With PBE, we obtain for rhombohedral ordered Cd0.6Zn0.4O in R-3m, No. 166 (uniaxial [0001] strain of +2%, laterally clamped) (remark: doubtful) an average DOS within approximately ±0.2 eV of the Fermi level of 0.023 states/eV per atom. With PBEsol, we obtain for antifluorite Na2Se (uniaxially strained by -1% along [001]) a volume of 26 Å3/atom. When unstrained Na2Se (Fm-3m) is measured, the volume is 26.31 Å³/atom (diffraction). With HSE06, we obtain for orthorhombic W3MoSe4Te4 in Pmm2, No. 25 (uniaxially strained by -3% along [001]) a computed lowest direct bandgap of 1.349 eV. With PBEsol, we obtain for cubic lanthanum iron oxide LaFeO3 in Pm-3m, No. 221 a theoretical density of 7.236 g/cm3, an average nearest-neighbor distance ⟨dNN⟩ of 2.068 Å, a unit cell dimension a of 3.819 Å and an average distance from the Fe site to its 6 nearest neighbors of 1.910 Å. In experiments on LaFeO3 (orthorhombic perovskite, Pbnm, Pnma), the density is 6.705 g/cm³ (powder, XRD Rietveld refinement). With MACE-MPA-0 (machine-learned potential), we obtain for PbAl2ZrO6 in I-42m an E_f of -2.7 eV/atom. With r2SCAN, we obtain for PtNiSi2 in Pmn21 an average DOS within approximately ±0.2 eV of the Fermi level of 0.270 states/eV per atom. With PBE, we obtain for hexagonal lanthanum aluminum carbide LaAl2C in P6_222, No. 180 an average DOS within approximately ±0.4 eV of the Fermi level of 0.421 states/eV per atom. Calculations on hexagonal ordered Mg0.5Zn0.5O in P-6m2, No. 187 with rSCAN yield a computed lowest direct bandgap of 2.584 eV. In experiments on Mg0.5Zn0.5O (alloy, P63mc), the band gap is 4.5 eV (film). With PBEsol, we obtain for MoFeNi2 in Pmmm (+3% biaxial strain in the (001) plane, other dimensions held) a net magnetic moment μ of 0.0 μ_B/atom. With non-SCC DFTB (tight binding), we obtain for α-quartz SiO2 in P3_221, No. 154 (-3% biaxial strain parallel to (0001), zero out-of-plane strain) (remark: without LO-TO splitting) a highest optical phonon frequency at Γ of 1166 1/cm. Measurements on unstrained SiO2 (P3221) find a highest zone-centre phonon of 1157 cm⁻¹ (1.5 K, infrared reflectivity fit). With PET-MAD-S 1.6 (machine-learned potential), we obtain for monoclinic Hf3Mo3CN5 in P2/m, No. 10 a softest optical mode frequency at q = 0 (negative if unstable) of -228.1 1/cm. Calculations on hexagonal GeSb4Te7 in P-3m1 (+1% biaxial strain in the (0001) plane, other dimensions held) with HSE06@PBE (remark: doubtful: the step to a band edge, which was taken from another method's bands, may not hold here) yield a computed lowest direct bandgap of 0.276 eV. Calculations on Cd3S2Se in P2/m (-0.8% biaxial strain in the (001) plane) with PBEsol yield a longest Cd bond length in the first coordination shell of 2.791 Å and an out-of-plane strain normal to (001) of 0.769 %. Calculations on an ultrathin sheet of La2O2Bi2Se3S with revPBE+D3(BJ) (remark: doubtful) yield a CBM depth below vacuum of 4.3 eV. With SevenNet-0+D3(BJ) (machine-learned potential), we obtain for trigonal Ga4TeSeS2 in P3m1, No. 156 (remark: without LO-TO splitting) a highest optical phonon frequency at Γ of 295 1/cm. Calculations on orthorhombic ordered Ge0.0625Si0.9375 in Amm2, No. 38 (biaxially strained by +0.5% in the (010) plane) with GFN1-xTB (tight binding) yield a volume of 22 Å3/atom.